Calculated properties

Formula, Space group, Method, V/N [Å3/atom], experiment
Ga₃Zr₂, "Fdd2, orthorhombic", r²SCAN, 17.9, volume 17.85 Å³/atom (diffraction)
LuNiSn, "Pnma, orthorhombic", r²SCAN, 19.2, -
arsenopyrite-type AsFeTe, -, r²SCAN, 17.9, -
β-quartz GeO₂, -, r²SCAN, 16.3, GeO2 (P42/mnm): volume 9.21 Å³/atom (diffraction)